CaAg2Te2 (space group #164); DFT-HSE06; heat of formation -0.85 eV atom⁻¹
SrAs2P (space group #12); DFT-r2SCAN; ρ 4.56 g/cm3; E_hull (compound itself excluded from the hull) 11 meV per atom; cohesive energy (E_coh) 3.47 eV atom⁻¹; DOS(E_F) 0.01 per eV per atom
Sb2Se2S (space group Pnma); DFT-HSE06; calculated min. direct gap 1.49 eV; calculated SOC-corrected band gap 1.31 eV; vs experimental value: Sb2Se2S (alloy, Pnma): band gap 1.25 eV (nanostructure, optical absorption)
ordered SnTe0.875S0.125 (space group #160); r2SCAN+rVV10; cell volume per atom 31.3 Å3/atom
ThPt2Al2 (space group P4/nmm), (112) surface; the study of adsorption in HSE06+D4 (starting from r2SCAN's structures); energy change on oxygen adsorption using the HSE06 hybrid functional with Grimme's D4 dispersion -2.54 eV
SrLaNiTaO6 (space group Cm), (31-1) surface; r2SCAN+U; surface energy per unit area 1.26 J m-2
Lu2Mn12P7(10-10) (space group #174); DFT-r2SCAN (remark: on the Mn2P side of (10−10), with the saddle 0.29 eV below the gas); r2SCAN H2(g) dissociative chemisorption barrier 0 eV
pyrophanite (MnTiO3) (space group #148), start: HSE06; G0W0 from HSE06; QP energy gap E_g from HSE06-based G0W0 4.19 eV; minimum direct quasiparticle gap within a single spin channel (G_0W_0, HSE06 starting point) 4.25 eV; energy separation between spin-up and spin-down conduction band minima from one-shot GW on HSE06 0.00 eV; VBM exchange splitting ΔE_ex (G₀W₀/HSE06) 0.00 eV
SrPd (space group Cmcm), (010) surface; DFT-r2SCAN; surface energy per unit area 0.45 J m-2
Ca2NiAlO5(1 1 0) (space group #46); DFT-r2SCAN (remark: on the second side of (110), next to Ni and O); r²SCAN co-adsorption energy of adjacent H2 fragments -0.66 eV
AgCrSe2 (space group R3m); r2SCAN+rVV10; cell volume per atom 20.8 Å3/atom; vs experimental value: volume 20.74 Å³/atom (300 K, diffraction)
Ta2V3C4 (space group C2/m); DFT (LDA); G 178 GPa; Young's modulus 443 GPa
Fe3Co4Ge2 (space group #164); DFT-r2SCAN; ρ 8.74 g/cm3; E_hull (compound itself excluded from the hull) 34 meV per atom; cohesive energy (E_coh) 4.67 eV atom⁻¹; DOS(E_F) 0.53 per eV per atom
ordered Hg0.75Cd0.25Te (space group #215), B_i; r2SCAN+rVV10; relaxation volume Ω_rel of an interstitial boron atom 12.4 Å³; change in total magnetic moment of the cell on adding one B atom 0.00 Bohr magnetons
Sr3Si2As4 (space group C2/c); DFT-HSE06; calculated min. direct gap 1.49 eV
TaNb4Se2S2 (space group C2/m); DFT (LDA); cell volume per atom 17.2 Å3/atom
Sc7Rh2Te2 (space group #44); DFT-PBEsol; bulk modulus K 85 GPa
CaMgTi2O6 (space group R3), interstitial Cl; the study of a defect (r2SCAN, against HSE06's band edges); formation energy of the defect with the Fermi level at mid-gap, under growth conditions that favour it 5.21 eV; formation energy of interstitial Cl at mid-gap, referenced to elemental Cl 4.01 eV
MgNbOF5·4H2O (space group P21); r2SCAN+U+rVV10; heat of formation -2.05 eV atom⁻¹
SrMg (space group Pm-3m), (110) surface; r2SCAN+rVV10; surface energy per unit area 0.60 J m-2
Cu2GeSe2S (space group #44); DFT-r2SCAN; G 30 GPa; Young's modulus 79 GPa
SrAl2SiO3N2(0 1 0) (space group #19); DFT-r2SCAN; surface energy per unit area 1.45 J m-2
VSe2Br2 (space group #2); r2SCAN+rVV10; net magnetization 0.00 μB/atom
Ca2CoSi2O7 (space group #113); r2SCAN+U; ρ 3.33 g/cm3; E_hull (compound itself excluded from the hull) 15 meV per atom
NdNiGa2 (space group #65); DFT-r2SCAN; ρ 7.53 g/cm3; E_hull (compound itself excluded from the hull) -20 meV per atom; DOS(E_F) 0.56 per eV per atom
ZrNi3Si2 (space group C2/m), (11-3) surface; DFT-r2SCAN (remark: on (11−3), next to Ni and Zr); r²SCAN co-adsorption energy of adjacent H2S fragments -2.49 eV
Cr8O21 (space group P-1); r2SCAN+U, with faces that a learned potential relaxed and DFT didn't; formation energy of a 5 nm nanoparticle from MLIP-relaxed slabs (no DFT relaxation) -1.637 eV atom⁻¹
CeNi (space group Cmcm); DFT-r2SCAN; calculated E_g 0.00 eV; vs experimental value: band gap 0 eV (a metal, no gap)
rock-salt PbPo(1 0 0), against: InP; r2SCAN+rVV10; semi-local DFT ionization potential (IP) 4.77 eV; electron affinity χ from a semilocal functional 4.19 eV
Sc3Hf2N4 (space group #12); DFT-r2SCAN; cell volume per atom 12.8 Å3/atom
Ge2As2Te5 (space group #164); optB86b-vdW; ρ 6.29 g/cm3; E_hull (compound itself excluded from the hull) 6 meV per atom; vs experimental value: density 6.3 g/cm³ (trigonal, X-ray density)
Ti3PdAl4 (space group #123); DFT-r2SCAN; heat of formation -0.56 eV atom⁻¹